ZrPt2Se6 (P-3m1), I substituting for Se (site 2 of 3), 1 in 24 by r2SCAN+D3(BJ) => density of states within about 0.4 eV of the Fermi energy 0.272 states/eV per atom
NbWTe4 (niobium tungsten telluride) (Pmn21) by PBEsol => volume 25.0 Å^3/atom
LiOs2AgO6 (lithium osmium silver oxide) (R32), C-for-O substitution (CO) (next to 1 Li and 2 Os), site fraction 1/24 by PBEsol => energy of substitution 3.48 eV
MgCuClBr3 (Cm), freestanding sheet, 1 ML by LDA => magnetic moment 0.00 μB/atom
Ga5AlN3P3 (P3m1), C-for-N substitution (CN) (next to 4 Ga), site fraction 1/12 by WC (remark: doubtful: it includes the strain energy of another functional's geometry) => energy of substitution 1.30 eV
Zr2N (zirconium nitride) (P42/mnm) by PBEsol => density of states within about 0.2 eV of the Fermi energy 0.511 states/eV per atom
Bi3InS3Se3 (Cm), Cl-for-Se substitution (ClSe) (next to 6 Bi), site fraction 1/9 by PBE+D3(BJ) => calculated largest eigenvalue gap in the neighborhood of the Fermi level 0.345 eV, calculated highest occupied to lowest unoccupied eigenvalue gap 0.000 eV
NbGaC2 (P-3m1), (11-20) surface, 8.8 Å film by PBEsol => density of states within about 0.2 eV of the Fermi energy 0.185 states/eV per atom
VCl3 (vanadium chloride) (R-3) by PBE+D3(BJ) => density of states within about 0.2 eV of the Fermi energy 0.942 states/eV per atom, spin polarization ratio near the Fermi energy 100 %, largest local spin magnetic moment μ_spin 1.793 μ_B
Re2WO9 (P-3m1) by MACE-MPA-0 (machine-learned potential) => modulus of rigidity (Hill average) 114.5 GPa, modulus of elasticity (Hill average) 291.6 GPa, highest Gamma-point phonon wavenumber of the calculated cell 979.6 1/cm, mixing energy relative to ReO3 and WO3 in the Pm-3m structure 8.325 meV per atom, ν_VRH 0.274, polycrystalline P-wave velocity 7.250 km s⁻¹
MoReS2Te2 (Imm2), neutral vacancy on the S sublattice (VS) (next to 2 Mo and 1 Re), 24-atom supercell, referenced to the pure elements by r2SCAN => formation energy E_f 3.87 eV
rock-salt NbC (Fm-3m) by r2SCAN => density of states within about 0.4 eV of the Fermi energy 0.351 states/eV per atom, modulus of rigidity (Hill average) 199.9 GPa, modulus of elasticity (Hill average) 494.2 GPa, elastic stiffness coefficient c11 631.0 GPa, elastic stiffness coefficient c12 152.3 GPa, elastic stiffness coefficient c44 177.3 GPa; vs measured: shear modulus = 182 GPa, Young's modulus = 580 GPa, C11 = 620 GPa (rock salt, single crystal), C12 = 200 GPa (rock salt, single crystal), C44 = 150 GPa (rock salt, single crystal)
3R-TaS2, freestanding sheet, 2-layer stack by PBE+rVV10L => WF 5.97 eV; vs measured: TaS2 (P63/mmc): work function = 5.6 eV
AlSe (aluminum selenide) (C2/m), freestanding sheet, 4-layer stack by r2SCAN+D3(BJ) => ionisation energy 5.10 eV
Ta-Mn-Ru-Al compound TaMnRuAl (F-43m), Cu-for-Mn substitution (CuMn), 25% Cu doping by LDA => unit-cell parameter a 6.007 Å, doped-site bond distance d_avg, averaged over the 8 nearest neighbours 2.629 Å, relative change in volume per atom 0.540 %
ZrO2 (zirconium oxide) (Pnma), (010) surface, d_slab = 6.0 Å by r2SCAN (remark: doubtful: it includes the strain energy of another functional's geometry) => E_surf 0.56 J/m²; vs measured: ZrO2 (amorphous): mean surface energy = 0.7 J/m² (surface enthalpy, derived from calorimetric data)
chalcopyrite CuGaS2 by PBE => volume 19.1 Å^3/atom; vs measured: volume = 18.72 Å³/atom (diffraction)
WSiC2(11-20) slab (R3m), d_slab = 9.3 Å by PBE => mean nearest-neighbor separation 1.908 Å, geometric slab thickness excluding atomic radii 8.082 Å, minimum distance between any two atoms 1.811 Å
PtTe (platinum telluride) (R-3m), freestanding sheet, 3-layer stack by LDA (VWN)+SOC => calculated band gap E_g 0.00 eV; vs measured: bulk PtTe (R-3m): band gap = 0 eV (a metal, no gap)
Na2LiGaAs2 (sodium lithium gallium arsenide) (Cmce), Ge-for-As substitution (GeAs) (site 1 of 2), site fraction 1/8 by PBE (remark: doubtful: the moment doesn't fit the electron count, so bands are partly filled on this k-mesh) => total spin moment per cell 0.685 μ_B, largest local spin magnetic moment μ_spin 0.071 μ_B
MoSSe (P-3m1), freestanding sheet, 5-layer stack by PBE0@PBE => calculated lowest direct bandgap 2.200 eV
lautite (CuAsS) by r2SCAN+D3(BJ) => density of states within about 0.4 eV of the Fermi energy 0.078 states/eV per atom
ordered In0.5Ga0.5YN2 (P-42m), neutral H at an interstitial site (H_i), periodic cell with 32 atoms by LAK => calculated largest eigenvalue gap in the neighborhood of the Fermi level 1.165 eV, calculated highest occupied to lowest unoccupied eigenvalue gap 0.000 eV
Au-Ag compound AuAg2 (P-3m1), (10-11) surface, d_slab = 9.6 Å by PBE => WF 4.63 eV
NaNbO3 (R3c), (11-20) surface, 5.5 Å film by PBE => EA 2.23 eV
ZrNiSi2 (zirconium nickel silicide) (Pmn21), (100) surface, d_slab = 5.8 Å by PET-OMat-S (machine-learned potential) => E_surf 1.40 J/m²
Ru-Al compound Ru2Al3 (I4/mmm), (001) surface, d_slab = 14.3 Å by PBEsol => E_surf 1.43 J/m²
WTiO4 (Cmmm) by PBE => volume 11.1 Å^3/atom
dreyerite (BiVO4), (110) surface, d_slab = 10.3 Å by r2SCAN => ionisation energy 7.91 eV
GaAl3O6 (R3), Zn substituting for Al (site 1 of 3), 1 in 12 by PBEsol => total spin moment per cell 0.999 μ_B, largest local spin magnetic moment μ_spin 0.122 μ_B
ordered CsIn0.5Al0.5Br2Cl(100) slab (I4/mmm), d_slab = 15.8 Å by PBEsol (remark: doubtful: the cells may differ in a second way, such as a distortion that only some of them made, so their differences needn't come from the stated change) => E_surf 0.09 J/m²
kesterite-type Cu2ZnSiSe4, In-for-Zn substitution (InZn), site fraction 1/4 by LDA => calculated largest eigenvalue gap in the neighborhood of the Fermi level 0.382 eV, calculated highest occupied to lowest unoccupied eigenvalue gap 0.000 eV; vs measured: Cu2ZnSiSe4 (Pmn21): band gap = 2.35 eV (roughly, a direct gap, at room temperature, by electrolyte electroreflectance, on a single crystal)